Formula  Space group  Case  observed  Theory  Remark  Result
Ba$_2$AlSi$_3$  Imm2  -  -  PBEsol+SOC  -  N(E) within ~0.2 eV of E$_F$ 0.543 states/eV per atom
hcp Al  P63/mmc  +0.8% uniaxial strain along [0001]  -  HSE06  doubtful: the k-mesh, or the interpolation on it, may be too coarse  N(E) within ~0.2 eV of E$_F$ 0.377 states/eV per atom
LaAgMgGa$_4$  P4/mmm  -  -  HSE12s  -  lowest optical-branch frequency at the BZ center (negative for an imaginary mode) 49.69 cm-1
MgPt$_2$Al  I4/mmm  -  -  HSE06  -  mean atomic volume 14.7 Å^3/atom
HfNiCuIn  F$\bar{4}$3m  -3% biaxial strain in the (001) plane  -  HSE06  -  mean atomic volume 15.4 Å^3/atom
VTaP$_2$  Pmc2$_1$  -  -  optB88-vdW  -  calculated band gap 0.00 eV
Hg$_4$SeTe$_3$  Pmm2  -  -  PET-MAD-S 1.6+D3(BJ) (machine-learned potential)  without LO-TO splitting  highest optical phonon frequency at Γ 159 cm-1
LiAl$_2$  Fm$\bar{3}$m  -  -  LDA  without LO-TO splitting  highest optical phonon frequency at Γ 482 cm-1
Mg$_2$In$_2$S$_2$Se$_3$  P$\bar{3}$m1  -  -  DD-RSH-CAM  -  calculated minimum direct band gap 2.051 eV
carbon dioxide  C2  -  CO2 (Pa-3): volume 14.82 Å³/atom (150 K, diffraction)  PET-OMat-S (machine-learned potential)  -  mean atomic volume 9.5 Å^3/atom
MgZnO$_2$  P$\bar{4}$m2  at 15 GPa  Mg0.5Zn0.5O (alloy): band gap 4.5 eV (film)  HSE06  -  calculated band gap 4.03 eV
MgTaZn2  Fm-3m  -  -  TPSS  -  N(E) within ~0.2 eV of E$_F$ 0.893 states/eV per atom; average Fermi velocity 3.202 10⁵ m/s
Ca$_4$S$_3$Se  P4/mmm  at 0.5 GPa  -  r2SCAN  -  mean atomic volume 23.7 Å^3/atom
NbAl2  Pmmn  -  -  PBEsol  -  resistivity ρ at 300 K 18.6 μΩ·cm
ZrAlC  P4/nmm  -  -  r2SCAN  -  N(E) within ~0.2 eV of E$_F$ 0.311 states/eV per atom; direction-averaged ω$_p$ 6.167 eV; Drude plasma frequency for light polarized in the basal plane 6.562 eV; unscreened plasma frequency along c 5.290 eV; direction-averaged ρλ 11.02 10⁻¹⁶ Ω m²; product of resistivity and electron mean free path in the ab plane 9.854 10⁻¹⁶ Ω m²
KLuSe$_2$  P$\bar{3}$m1  -  -  HSE06  -  calculated minimum direct band gap 3.441 eV
tin carbide  P4$_2$/mnm  -0.5% uniaxial strain along [001]  -  PBEsol  doubtful  mean electronic dielectric constant ε$_∞$ 9.493; static refractive index n(0) averaged over directions 3.081
BaMgSe$_2$  Cmcm  on the lattice of BaMgS2  -  HSE03  -  calculated minimum direct band gap 2.504 eV
ε-indium monoselenide  -  +1.12% shear strain between [1-100] and [0001]  -  PET-OMAD-S+D3(BJ) (machine-learned potential)  -  strain energy E$_s$ 0.183 meV per atom; shear component of the stress tensor 0.181 GPa
TiIr$_7$  Fm$\bar{3}$m  -2% biaxial strain in the (001) plane  -  OFR2  -  mean atomic volume 13.8 Å^3/atom
TaMnCoAl  F$\bar{4}$3m  at 3 GPa  -  r2SCAN  -  unit-cell parameter a 5.875 Å; calculated density 10.54 g/cm³; mean nearest-neighbor separation 2.544 Å; shortest center-to-vertex distance in the Co coordination polyhedron 2.544 Å; maximum first-shell Co–neighbour separation r$_{max}$ 2.544 Å; dilatation ΔV/V -1.270 %
NaLiSe  P4/nmm  -  -  vdW-DF-cx  -  mean atomic volume 20.5 Å^3/atom
In2Ga2Se3S  Pm  -  -  PBEsol  doubtful  ε(0) 17.5
Ca$_2$LaLu  P4mm  -  -  r2SCAN  -  calculated density 4.308 g/cm³; mean nearest-neighbor separation 3.613 Å; unit-cell parameter a 3.831 Å; cell parameter along the c axis 10.35 Å; average distance from the Lu site to its 12 nearest neighbors 3.658 Å
PbSn  R-3m  -1% uniaxial strain along [1-100]  -  HSE06  -  N(E) within ~0.2 eV of E$_F$ 0.131 states/eV per atom; strain energy E$_s$ 0.425 meV per atom; σ (uniaxial, tension positive) -0.394 GPa
Sr$_4$TiSnO$_8$  C2/m  -  -  r2SCAN+D3(BJ)-ATM  doubtful  direction-averaged hole mass m$_h$ (harmonic mean) 1.591 m_0
Ti$_2$CoIr$_3$  R$\bar{3}$m  -  -  SevenNet-0 (machine-learned potential)  -  lowest optical-branch frequency at the BZ center (negative for an imaginary mode) -42.84 cm-1
CsRb2MgBr5  Immm  +1.5% biaxial strain in the (100) plane, other dimensions held  -  PBEsol  -  ε(0) 8.3
SrMgAl$_3$  I$\bar{4}$m2  -  -  HSE06  -  N(E) within ~0.2 eV of E$_F$ 0.226 states/eV per atom
Cd$_3$ZnSe$_2$Te$_2$  Amm2  -  -  Stillinger-Weber (force field)  without LO-TO splitting  highest optical phonon frequency at Γ 291 cm-1
K$_2$CaCd$_2$Te$_4$  C2/m  -  -  PBEsol  -  direction-averaged hole mass m$_h$ (harmonic mean) 0.509 m_0; isotropic shear modulus μ (Hill approximation) 10.67 GPa; polycrystalline Young's modulus (Hill) 27.25 GPa; ν$_H$ 0.277; longitudinal sound speed in the polycrystalline material 2.717 km s⁻¹
LiNbO3-type ZnSnO3  R3c  +1.5% uniaxial strain along [0001]  -  rigid-ion Morse (force field)  -  mean atomic volume 11.1 Å^3/atom